First-principles data

crystal	symmetry	case	functional	remark	result	measured
SrFe12O19	P6_3/mmc	-	PBE+D3	D3 may have made this false	cell parameter a 5.818 Å; c 22.909 Å	a = 5.881, c = 23.035 Å (M-type hexaferrite, powder, XRD Rietveld refinement)
Cs2Cd3Te4	Ibam	-	optB86b-vdW	-	cell parameter a 6.723 Å; b lattice parameter 13.170 Å; c 15.406 Å	a = 6.667, b = 13.01, c = 15.39 Å (diffraction, on the paper's own axes)
NaCl-type AgF	-	-	r2SCAN+D3	-	transverse optical phonon frequency at the Γ point 202 1/cm	zone-centre TO phonon = 176 cm⁻¹ (low temperature)
Pb2MnO4	P-42_1c	-	r2SCAN+D4	-	Mn spin moment 2.46 Bohr magnetons	-
K2ReH9	P-62m	-	optB86b-vdW	-	mean atomic volume 11.7 Å^3/atom	volume = 12.23 Å³/atom (diffraction)
red bronze KMo3O9	C2/m	-	optB88-vdW	-	Mo spin moment 0.00 Bohr magnetons	-
gamma-CuI	-	-	SCAN	-	cell parameter a 6.001 Å	a = 6.043 Å (sphalerite, 298 K)
spinel Co3S4	-	-	PET-OMATPES (a learned potential that was trained on r2SCAN), at its own relaxed structure and not DFT's	-	formation energy from the elements -0.51 eV per atom	formation enthalpy = -360 kJ/mol (298 K, thermochemical tables)
ReCl3	R-3m	-	HSEsol	it relaxed far from the starting structure	formation energy from the elements -0.79 eV per atom	formation enthalpy = -263.8 kJ/mol (298 K)
defect chalcopyrite ZnIn2Te4	-	after r2SCAN+rVV10 structural relaxation	HISS	-	calculated bandgap 2.02 eV	band gap = 1.4 eV (roughly, a direct gap, at an unstated temperature, by optical absorption)
PdSn2	I4_1/acd	-	HSE06+D3	-	mean atomic volume 20.6 Å^3/atom	volume = 21.37 Å³/atom (diffraction)
delafossite PdCrO2	-	-	AM05	-	elastic stiffness c33 540 GPa; elastic stiffness c44 52.8 GPa; elastic stiffness c66 53.6 GPa	-
Sr(NO3)2	Pa-3	-	r2SCAN+D3	-	calculated bandgap 4.40 eV	-
rutile IrO2	-	-	HSE06	-	cell parameter a 4.489 Å; c 3.141 Å	a = 4.497, c = 3.142 Å (powder X-ray diffraction)
Cu3SbSe3	Pnma	-	RPBE	-	mean atomic volume 22.3 Å^3/atom	volume = 20.70 Å³/atom (diffraction)
B1 PbSe	-	-	HSE06	-	calculated Eg (direct) 0.79 eV	smallest direct gap = 0.29 eV (rocksalt, 300 K)
millerite (NiS)	R3m	-	HSEsol	-	mean atomic volume 14.1 Å^3/atom	volume = 13.96 Å³/atom (diffraction)
Rh2TiSn	I4/mmm	-	vdW-DF2	-	mean atomic volume 17.1 Å^3/atom	-
Nd3Ni13B2	P6/mmm	-	PBE0	4f moments left out	magnetization M 0.01 Bohr magnetons per atom	Nd3Ni13B2 (phase not stated): saturation moment per atom = 0.381 μB (4.2 K, at 9 T)
B2 LuIr	Pm-3m	-	r2SCAN	-	formation energy from the elements -0.98 eV per atom	formation enthalpy = -171 kJ/mol (298 K, high temperature calorimetry)
In2BP3O12	P6_3/m	-	MS2	-	cell parameter a 8.185 Å; c 7.787 Å	a = 8.17, c = 7.737 Å (293 K, diffraction)
wurtzite AlN	P63mc	-	vdW-DF-cx	-	cell parameter a 3.120 Å; c 4.998 Å	a = 3.112, c = 4.98 Å
Bi12GeO20	I23	-	r2SCANh	-	calculated Eg (direct) 4.00 eV	-
PbF2	Fm-3m	-	PBE0	-	static dielectric constant ε0 39.4	static permittivity = 29 (fluorite, single crystal, 298 K)
α-GeSe	-	-	B3LYP	it relaxed far from the starting structure	calculated Eg (direct) 2.35 eV	smallest direct gap = 1.15 eV (single crystal, room-temperature absorption)
NaCl-type YbP	-	-	vdW-DF-cx	-	formation energy from the elements -1.28 eV per atom	-
Nb2AlC MAX phase	P6_3/mmc	-	MS2	-	cell parameter a 3.101 Å; c 13.877 Å	a = 3.103, c = 13.83 Å
Co3O4	Fd-3m	-	optB88-vdW	without LO-TO splitting	ω_max(Γ) 632 1/cm	highest zone-centre phonon = 691 cm⁻¹ (spinel, 312 K, A1g, Raman-active modes only)
jalpaite (Ag3CuS2)	-	-	rev-vdW-DF2	-	formation energy from the elements -0.07 eV per atom	-
scheelite-type BaMoO4	I4_1/a	-	optB86b-vdW, under hydrostatic pressure	-	incompressibility 63 GPa	bulk modulus = 56 GPa (scheelite, high-pressure synchrotron powder X-ray diffraction)
Ba5(BO3)3F	Pnma	-	PBE+D3	-	mean atomic volume 16.2 Å^3/atom	volume = 16.12 Å³/atom (293 K, diffraction)
perovskite HoCoO3	-	-	PBE+U	4f levels left out	calculated bandgap 1.48 eV	-